First-principles data

| Compound | Space group | System | Functional | Remark | Result | measured |
|---|---|---|---|---|---|---|
| YAlN2 | Pna21 | - | AMSET (on r²SCAN's bands) | - | μ_e in the photodiode 49.8 cm²/Vs; photodiode hole mobility μ_h 28.6 cm²/Vs | - |
| barium manganese fluoride (BaMnF₄) | #36 | - | r²SCAN+U | - | maximum magnetic moment on an individual atom 4.20 μB; μ_0M_s 0.00 T; energy gain of the FM state over the most stable alternative spin configuration -15 meV per magnetic atom | ordered moment = 4.8 μB (for Mn, neutron diffraction) |
| praseodymium oxysulfide (Pr₂O₂S) | #164 | - | r2SCAN | - | shear modulus μ 58 GPa; tensile modulus 147 GPa | - |
| beta-iron(II) molybdate | - | - | r²SCAN+U+rVV10 | - | E_form -1.8 eV atom⁻¹ | formation enthalpy = -1060 kJ/mol (298 K, Kubaschewski's thermochemical tables) |
| Cu₂Mg(112̄0) surface | #194 | - | r2SCAN | - | E_surf 1.4 J/m² | - |
| Ga₂MgN₄Si | #121 | - | r²SCAN, of the electrons alone, at long wavelengths | - | birefringence magnitude 0.016; index of refraction 2.184 | - |
| chalcopyrite zinc tin phosphide | #122 | temperature: 900, bands: hse06, carriers: electrons, doping: 19 | phonons at Γ and the response to a field (r²SCAN) | - | AMSET input static dielectric constant ε_0 12.8; effective energy of the polar optical phonons 42 meV | - |
| bismuth trisulfide (Bi₂S₃) | #62 | - | r2SCAN | - | r2SCAN high-frequency relative permittivity 12.82 | electronic permittivity = 10.9 (orthorhombic) |
| potassium pentavanadate (K₃V₅O₁₄) | #157 | - | r²SCANh | - | ε_∞ 3.80; lowest optical phonon frequency at Γ 65 cm^-1; highest phonon frequency at Γ with the non-analytical term correction 1086 cm^-1 | - |
| tungsten semicarbide (W₂C) | #162 | - | the Boltzmann equation for a metal (r²SCAN, scaled by Ziman's formula, with PBEsol's spin-orbit correction) | - | phonon-limited electrical resistivity at 77 K from the Ziman formula 10.54 μΩ-cm | - |
| Gd3AsS2 | P-3m1 | - | r²SCAN+rVV10 | - | shear modulus μ 57 GPa; tensile modulus 142 GPa | - |
| CaIn2 | P63/mmc | - | r2SCAN | - | average volume per atom 27 Å³/atom | - |
| H₇Mn₄ | #215 | - | Boltzmann equation in r²SCAN+rVV10 | - | relative coherence contribution to the lattice thermal conductivity at room temperature (BTE, r2SCAN) 1.00 %; average phonon linewidth-to-frequency ratio at room temperature from the Boltzmann transport equation with r2SCAN 1.20 % | - |
| kesterite Ag2ZnGeS4 | I-4 | - | DD-RSH-CAM with spin-orbit coupling | - | theoretical bandgap 2.7 eV | Ag2ZnGeS4 (phase not stated): band gap = 2.5 eV (powder) |
| AlBBaO₄ | #146 | - | HSE06 | - | theoretical direct band gap 6.10 eV | - |
| GeHfTe₃ | #62 | - | r2SCAN | - | theoretical density 6.29 g/cm^3; decomposition energy (negative if stable) 30 meV/atom; cohesion energy 4.00 eV atom⁻¹ | - |
| NaBa3Ru2O9 | P63/mmc | - | r2SCAN | - | maximum magnetic moment on an individual atom 1.17 μB; μ_0M_s 0.00 T; Fermi-level spin polarization magnitude 0.00 %; energy gain of the FM state over the most stable alternative spin configuration -22 meV per magnetic atom | - |
| LaAu3Si2 | C2/m | (20-1) surface | r2SCAN | - | WF 4.1 eV | - |
| Ca2Ge3O8 | C2/m | - | HSE06 | - | theoretical bandgap 5.1 eV | - |
| CaSe₄Y₃ | #139 | - | r²SCAN+rVV10 | - | reflectance difference between polarizations at 633 nm 5 points; a* minus b* in the CIE L*a*b* colour space -43.7 | - |
| Al₄Fe₅ | #139 | - | PBEsol | - | average phonon-limited current spin polarization 62 %; maximum current spin polarization in any direction (electron–phonon scattering only) 64 %; unsigned mean current spin polarisation with phonon scattering alone 62 %; ρ_el-ph (T = 300 K, lowest-resistivity direction) 23.41 μΩ-cm | - |
| CaIr₄Si₃ | #123 | - | r²SCAN with the coupling to phonons | - | Sommerfeld constant γ from r2SCAN 8.37 mJ/(mol K²) | - |
| lanthanum orthoantimonate (LaSbO₄) | #14 | - | r2SCAN | - | E_form -2.6 eV atom⁻¹ | - |
| rock salt hafnium mononitride | #225 | - | the Boltzmann equation for a metal (r²SCAN, scaled by Ziman's formula, with PBEsol's spin-orbit correction) | - | Ziman resistivity ρ_e-ph at T = 77 K (r²SCAN plus SOC correction, if any) 2.36 μΩ-cm | - |
| CoSi₂Y | #63 | - | r2SCAN | - | current spin polarisation (positive for majority spin) 0.00 %; ω_p,min over all directions 2.76 eV; plasma frequency maximized over polarization directions 5.73 eV; electron mean free path–resistivity product λρ_0 12.8 10⁻¹⁶ Ω m²; ρλ along the best axis 8.7 10⁻¹⁶ Ω m²; resistivity–mean free path product along the least favorable axis 32.8 10⁻¹⁶ Ω m² | - |
| Sb₅Sc₆Te(131) surface | #12 | - | r²SCAN+rVV10 | - | E_surf 0.7 J/m² | - |
| BaF₅Sb | #57 | - | HSE06 | - | theoretical bandgap 6.1 eV | - |
| Al₃C₄Hf₂ | #194 | - | r2SCAN | - | incompressibility 207 GPa | - |
| Cl₆Li₃V | #5 | - | r2SCAN | - | incompressibility 20 GPa | - |
| Cd₂HgSeTe₂ | #36 | - | a photodiode's simulation (drift-diffusion, with HSE06's gap and carriers and r²SCAN+rVV10's spectrum) | - | PD bandwidth 30.75 GHz; efficiency-bandwidth product 28.59 GHz; photocurrent density at saturation 6409.0 A/cm²; quantum efficiency η at λ = 850 nm 93 % | - |
| AlCDyO | #186 | gap: own, wavelength: 589, thickness: 500 | r²SCAN with independent particles and r²SCAN+rVV10's gap, at 589 nm | 4f levels left out | n at 589 nm (for ħω < direct E_g) 2.97; birefringence Δn at 589 nm for a photon energy below the direct gap 0.386 | - |
| Cd₂HgTe₃(001) surface | #44 | - | r²SCAN+rVV10 | - | E_surf 0.4 J/m² | - |